DFT results

At the LDA level, CsHgInI6 (space group P312) (remark: doubtful) shows a hole effective mass mh* harmonically averaged over directions of 2.114 mₑ.
According to SOGGA, TiNiSi-type TiPtGe has a D(E) averaged from about 0.4 eV below to about 0.4 eV above EF of 0.448 states/eV per atom.
According to HSE06, YZrCu2Ga2 (space group P-6m2, hexagonal) has a D(E) averaged from about 0.2 eV below to about 0.2 eV above EF of 0.637 states/eV per atom, a modulus of rigidity (Hill average) of 60.41 GPa, a Hill Young's modulus EH of 150.1 GPa, a single-crystal elastic constant C11 of 203.7 GPa, a single-crystal elastic constant C12 of 52.10 GPa and a single-crystal elastic constant C13 of 62.37 GPa.
At the r2SCAN level, Y2In (space group P6_3/mmc, hexagonal) (+2.4% uniaxial strain along [1-100], other dimensions held) shows a softest optical mode frequency at q = 0 (negative if unstable) of 68.06 cm-1.
According to PET-MAD-S 1.6 (machine-learned potential), Li3SbSe3S (space group Cm, monoclinic) (remark: without LO-TO splitting) has a highest-frequency Γ mode without LO–TO splitting of 384 cm-1.
At the LDA level, Na3LiTe2 (space group P-4m2, tetragonal) shows a calculated Eg (direct) of 2.259 eV.
According to rVV10, As2Se3 (space group Pnma) has a calculated energy band gap of 0.5 eV. When As2Se3 (amorphous) is measured, the optical gap is 1.73 eV (optical absorption and reflectivity).
At the r2SCAN+rVV10 level, CoCuW2P4 (space group P-3m1, trigonal) shows a ΔEf of -0.4 eV atom⁻¹.
According to HSE06, Fe2CoGa (space group F-43m) has a D(E) averaged from about 0.2 eV below to about 0.2 eV above EF of 0.438 states/eV per atom, a spin polarisation of the electronic states near the Fermi level of -48.27 % and a largest single-site spin moment (m_max) of 3.107 μB.
At the MACE-MPA-0 (machine-learned potential) level, SrPdP (space group I41md) (-0.5% uniaxial strain along [100]) (remark: without LO-TO splitting) shows a highest-frequency Γ mode without LO–TO splitting of 249 cm-1.
According to LDA, CuAgMnSbS4 (space group I-4, tetragonal) has a D(E) averaged from about 0.4 eV below to about 0.4 eV above EF of 0.324 states/eV per atom, a spin polarisation of the electronic states near the Fermi level of 47.32 % and a largest single-site spin moment (m_max) of 3.778 μB.
At the PBEsol level, K2BaSnI6 (space group R3, rhombohedral) (-0.8% uniaxial strain along [11-20]) (remark: without LO-TO splitting) shows a highest-frequency Γ mode without LO–TO splitting of 109 cm-1.
According to CAM-B3LYP, Mg2STe (space group P3m1, trigonal) (+2.25% biaxial strain in the (0001) plane) has a calculated Eg (direct) of 5.133 eV, an E_strained − E_unstrained of 7.280 meV/atom and a mean in-plane stress (negative in compression) of 1.830 GPa.
According to HSE06, Mg2AuAg (space group I-4m2) has a D(E) averaged from about 0.2 eV below to about 0.2 eV above EF of 0.182 states/eV per atom and a ⟨vF⟩ of 12.05 10⁵ m/s.
At the PET-OMat-S (machine-learned potential) level, YScPdCu (space group Amm2, orthorhombic) shows a ΔEf of -0.6 eV atom⁻¹.
According to r2SCAN, Ba3SrAg4P2As2 (space group Cm) (remark: doubtful) has an average electron effective mass of 0.46 mₑ.
At the SevenNet-0 (machine-learned potential) level, SrYGa4 (space group I-4m2, tetragonal) shows a softest optical mode frequency at q = 0 (negative if unstable) of 35.93 cm-1.
At the PBEsol level, CsBiS2 (space group R-3m, rhombohedral) shows a single-crystal elastic constant C13 of 28.44 GPa, a single-crystal elastic constant C33 of 75.32 GPa, a single-crystal elastic constant C44 of 26.28 GPa, an isotropic Poisson ratio (VRH) of 0.267, an aggregate compressional wave velocity VP of 3.550 km/s and a polycrystalline transverse sound velocity of 2.002 km/s.
According to r2SCAN, SrCaSn2S4 (space group P2/m, monoclinic) has a mean separation ⟨d⟩ between sulfur and its 6 closest neighbors of 2.940 Å.
At the PBEsol level, Ti2Cu2InGa (space group P-6m2) shows a bulk modulus K of 129 GPa.
According to SCAN+rVV10, Nb2O5 (niobium(V) oxide) (space group P2_1/m, monoclinic) has a volume per atom of 12 A^3/atom. When Nb2O5 (C2/c) is measured, the volume is 11.91 Å³/atom (diffraction).
According to TASK, Sr4Ti3O10 (space group I4/mmm) (-1.6% biaxial strain in the (110) plane) has a calculated energy band gap of 2.7 eV. Measurements on Sr4Ti3O10 (I4/mmm) find a band gap of 3.39 eV (film, 49.3 nm, in the basal plane, ellipsometry and reflectivity).
According to PBEsol, Sr2NiCuSb2 (space group P-6m2) (-2.4% biaxial strain in the (0001) plane) has a D(E) averaged from about 0.2 eV below to about 0.2 eV above EF of 0.401 states/eV per atom, an E_strained − E_unstrained of 15.35 meV/atom and a mean in-plane stress (negative in compression) of -4.382 GPa.
At the r2SCAN+D3(BJ) level, Bi3AsSe6 (space group R3m) (+2% biaxial strain in the (0001) plane) shows a softest optical mode frequency at q = 0 (negative if unstable) of -52.73 cm-1.
At the r2SCAN level, Ti3Sn (space group Pmmn, orthorhombic) (on the lattice of Ti3Al) shows an average distance from each atom to its closest neighbor of 2.777 Å and an average Sn-site bond length (12 nearest neighbors) of 2.869 Å.
At the MACE-MPA-0 (machine-learned potential) level, LaCuSeTe (space group R-3m) shows a softest optical mode frequency at q = 0 (negative if unstable) of 38.17 cm-1.
At the MS0 level, SrAl2O4 (strontium aluminate) (space group C2, monoclinic) shows a calculated energy band gap of 4.8 eV. Measurements on SrAl2O4 (P21) find an optical gap of 6.5 eV (onset of fundamental absorption in VUV spectra).
At the HISS level, Ba2O2Te (space group C2/m) shows a polycrystalline transverse sound velocity of 1.812 km/s and a Debye temperature (elastic) of 204.1 K.
According to revPBE0, SnGeSiO6 (space group P312, trigonal) has a softest optical mode frequency at q = 0 (negative if unstable) of 218.6 cm-1.
At the HSE06 level, CrN (chromium mononitride) (space group P-62m, hexagonal) (remark: without LO-TO splitting) shows a highest-frequency Γ mode without LO–TO splitting of 691 cm-1. When CrN (Fm-3m) is measured, the highest zone-centre phonon is 403 cm⁻¹ (film, 300 K, far-infrared ellipsometry).
According to PET-MAD-S 1.6+D3(BJ) (machine-learned potential), GaAl4As4Sb (space group Imm2) has a Debye temperature (elastic) of 342.4 K.
At the SevenNet-l3i5+D3(BJ) (machine-learned potential) level, Sr2OsO6 (space group P-3) shows a bulk modulus K of 88 GPa.